With LDA, we obtain for BaHfO6SrZr (#47) (uniaxial strain ∥ [001]: +0.5%) an electron band mass of 0.47 m₀.

With RPBE+D3, we obtain for ordered Ge0.2Si0.8C (#8) (uniaxial strain ∥ [010]: +1.5%) (remark: doubtful: it includes the strain energy of another functional's geometry) an energy difference ΔE with respect to the unstrained lattice of 1.085 meV per atom.

When TiO2 (I41/amd) is measured, the volume is 11.36 Å³/atom (diffraction). Calculations on anatase titanium(IV) oxide (#141) with PBEsol yield an atomic volume of 11.3 Å3/atom.

Calculations on fluorite-type nickel disilicide ((001) biaxial strain, ε = +1.5%) with r²SCAN yield a theoretical band gap of 0.00 eV.